Calculated properties

MACE-MPA-0+D3(BJ) (machine-learned potential) run on antimony(III) sulfide (C2/m, no. 12), (001) biaxial strain, ε = +1.5% finished: average volume per atom = 24.5 Å3/atom [measured: unstrained Sb2S3 (Pnma): volume 24.41 Å³/atom (diffraction)]